[MS0] cadmium oxalate (CdC₂O₄) (P2₁/c, no. 14), substitutional Si on the C site, 1 out of 8: theoretical largest gap near EF = 3.376 eV, theoretical electronic gap between occupied and empty levels = 3.376 eV
[HSE06] K₂MgC₂O₆ (R3̄m, no. 166), substitutional Ag on the Mg site, 1 out of 4: theoretical largest gap near EF = 5.132 eV, theoretical electronic gap between occupied and empty levels = 0.530 eV, total spin moment ms of the cell = 1 Bohr magnetons, largest on-site spin moment = 0.517 Bohr magnetons
[optB88-vdW] Y₂Sc₃In₂N₇ (R3m, no. 160): theoretical largest gap near EF = 0.712 eV, theoretical electronic gap between occupied and empty levels = 0.712 eV
[r2SCAN-L] stannite-type CZTSe: theoretical largest gap near EF = 0.380 eV, theoretical electronic gap between occupied and empty levels = 0.000 eV [observed: Cu2ZnSnSe4 (tetragonal (kesterite or stannite), I-4): band gap = 0.95 eV (300 K, spectroscopic ellipsometry)]
[HSE06] BaMgTe₂O₇ (Ama2, no. 40): theoretical largest gap near EF = 3.922 eV, theoretical electronic gap between occupied and empty levels = 3.922 eV
[PBE0] Sn₄S₆SeTe (R3m, no. 160), neutral S vacancy defect (site 2 of 2), 24 atoms/cell: theoretical largest gap near EF = 0.991 eV, theoretical electronic gap between occupied and empty levels = 0.991 eV
[HSE06] LaAuS₂ (C2/m, no. 12), substitutional Sr on the La site, 1 out of 9: theoretical largest gap near EF = 2.499 eV, theoretical electronic gap between occupied and empty levels = 0.000 eV
[HSE06+D3(BJ)] 2H-molybdenum diselenide: theoretical largest gap near EF = 1.125 eV, theoretical electronic gap between occupied and empty levels = 1.125 eV [observed: band gap = 1.1 eV (n-type)]
[LDA] GaB₂P₃ (Cm, no. 8), neutral interstitial O, 24 atoms/cell: theoretical largest gap near EF = 0.283 eV, theoretical electronic gap between occupied and empty levels = 0.283 eV
[HSEsol] TiSn₃S₈ (R3̄m, no. 166): theoretical largest gap near EF = 1.318 eV, theoretical electronic gap between occupied and empty levels = 1.318 eV
[r2SCAN+D4] orthorhombic silicon diselenide: theoretical largest gap near EF = 2.105 eV, theoretical electronic gap between occupied and empty levels = 2.105 eV [observed: SiSe2 (phase not stated): band gap = 2.4 eV]
[MS-B86bl] Mg3MoO6 (R3), Li substituting for Mg (site 1 of 3), 1 in 21: theoretical largest gap near EF = 2.527 eV, theoretical electronic gap between occupied and empty levels = 0.000 eV
[sX-LDA] Hf₃TiS₄Se₄, substitutional Te on the S site (site 4 of 4) in a sheet, 1 out of 12: theoretical largest gap near EF = 0.890 eV, theoretical electronic gap between occupied and empty levels = 0.890 eV
[DD-r2SCANH] Rb₂CaThSe₄ (P2/m, no. 10), neutral Th vacancy defect, 32 atoms/cell: theoretical largest gap near EF = 1.778 eV, total spin moment ms of the cell = 4 Bohr magnetons, largest on-site spin moment = 0.518 Bohr magnetons
[DSH] NiBiF5 (C2/c), Pb substituting for Bi, 1 in 4 (remark: not the ground state): theoretical largest gap near EF = 5.176 eV, theoretical electronic gap between occupied and empty levels = 2.170 eV, total spin moment ms of the cell = 7 Bohr magnetons, largest on-site spin moment = 1.864 Bohr magnetons
[PBEsol] tetragonal strontium titanate, substitutional F on the O site (6-fold site), 1 out of 24: theoretical largest gap near EF = 2.089 eV, theoretical electronic gap between occupied and empty levels = 0.000 eV [observed: undoped SrTiO3 (perovskite, I4/mcm): band gap = 3.26 eV (single crystal, 3 K, optical absorption)]
[HSE06] Ga₂Al₄P₃Sb₃ (P4̄m2, no. 115), substitutional In on the Ga site, x_In = 12.5%: theoretical largest gap near EF = 1.015 eV, theoretical electronic gap between occupied and empty levels = 1.015 eV
[DD-r2SCANH] Zn₃S₂Se (P6₃mc, no. 186), substitutional Te on the S site (site 1 of 2), 1 out of 16: theoretical largest gap near EF = 3.191 eV, theoretical electronic gap between occupied and empty levels = 3.191 eV
[PBEsol] Sc₃VO₇ (C222₁, no. 20): theoretical largest gap near EF = 1.548 eV, theoretical electronic gap between occupied and empty levels = 1.548 eV
[HISS] zinc silicate-II: theoretical largest gap near EF = 5.833 eV, theoretical electronic gap between occupied and empty levels = 5.833 eV [observed: Zn2SiO4 (willemite, R-3): band gap = 5.4 eV]
[evGW@r2SCAN] Cd5Zn2Se3Te4 (P1), neutral Te vacancy (site 1 of 4), 28-atom cell: theoretical largest gap near EF = 2.010 eV, theoretical electronic gap between occupied and empty levels = 2.010 eV
[evGW0@r2SCAN] HgZnS₂ (R3m, no. 160), neutral S vacancy defect (next to 1 Hg and 3 Zn), 28 atoms/cell: theoretical largest gap near EF = 1.745 eV, theoretical electronic gap between occupied and empty levels = 1.745 eV
[evGW0@r2SCAN] BaGa₄O₇ (Pmn2₁, no. 31), substitutional Zn on the Ga site (site 2 of 2), 1 out of 16: theoretical largest gap near EF = 3.261 eV
[mBEEF] In3Ga2Al3N8 (Cmm2), neutral H interstitial, 32-atom cell: theoretical largest gap near EF = 1.393 eV, theoretical electronic gap between occupied and empty levels = 0.000 eV
[r2SCANh] HfO2 (P42/nmc), Re substituting for Hf, 1 in 16 (remark: doubtful): theoretical largest gap near EF = 1.951 eV [observed: undoped HfO2 (phase not stated): band gap = 5.5 eV (bulk)]
[PBEsol0] CsGaSe₂ (C2/c, no. 15), neutral Ga vacancy defect, 32 atoms/cell: theoretical largest gap near EF = 2.084 eV, total spin moment ms of the cell = 1 Bohr magnetons, largest on-site spin moment = 0.282 Bohr magnetons
[ωB97X] TiSi₂C₃ (P3m1, no. 156), substitutional Zr on the Ti site, 1 out of 9: theoretical largest gap near EF = 6.082 eV, theoretical electronic gap between occupied and empty levels = 6.082 eV
[PBE0] Ba₃CrO₅ (I4/mcm, no. 140): theoretical largest gap near EF = 3.652 eV, theoretical electronic gap between occupied and empty levels = 3.652 eV, largest on-site spin moment = 1.620 Bohr magnetons
[HSE06] Sr₆Sn₂O (P2₁/c, no. 14), neutral O vacancy defect, 36 atoms/cell (remark: doubtful: the k-points may have missed a band edge, or a crossing of bands): theoretical largest gap near EF = 0.321 eV, theoretical electronic gap between occupied and empty levels = 0.321 eV
[HISS] In₂GaAl₃N₆ (R3, no. 146): theoretical largest gap near EF = 3.519 eV, theoretical electronic gap between occupied and empty levels = 3.519 eV
[BLYP] Sc₂In₂GaN₅ (R3̄m, no. 166), neutral In vacancy defect, 30 atoms/cell (remark: doubtful: the moment doesn't fit the electron count, so bands are partly filled on this k-mesh): theoretical largest gap near EF = 1.680 eV, theoretical electronic gap between occupied and empty levels = 0.000 eV
[r2SCAN+rVV10] ferroelectric LiTaO3 (R3c), Pt substituting for Li, 1 in 8: theoretical largest gap near EF = 1.346 eV, theoretical electronic gap between occupied and empty levels = 1.346 eV [observed: undoped LiTaO3 (R3c): band gap = 4.8 eV (powder, UV-vis diffuse reflectance)]